DFT results

| Formula | Symmetry | Theory | Volume [Å³ per atom] | measured |
|---|---|---|---|---|
| RuOCl₂·2H₂O | C2/m | r²SCAN+rVV10 | 11.9 | - |
| cubic perovskite RbPbCl3 | Pm-3m | GGA-PBE | 37.2 | - |
| Cs₃Co₂F₁₀ | Pm | r²SCAN+U | 23.1 | - |
| KAgSe | I4/mmm | GGA-PBE | 39.2 | KAgSe (P4/nmm): volume = 25.84 Å³/atom (diffraction) |
| Ag₂PdBr₆ | P-31c | r²SCAN+rVV10 | 26.0 | - |
| CsRb2K2Br5 | C2/m | r²SCAN | 45.6 | - |
| Al2Ti2O7 | C2/m | r²SCAN | 11.1 | - |
| NaFeO₂ | Pna2₁ | r²SCAN+U | 13.6 | volume = 13.60 Å³/atom (diffraction) |
| Rb₂WAs₂ | Ibam | r²SCAN | 33.1 | - |
| Cr3Re | Pm-3n | GGA-PBE | 12.7 | - |
| 12R-Cs₂NaCrF₆ | - | r²SCAN+U | 16.9 | volume = 16.88 Å³/atom (diffraction) |
| Cs2CuF4 | I4/mmm | r²SCAN | 18.9 | - |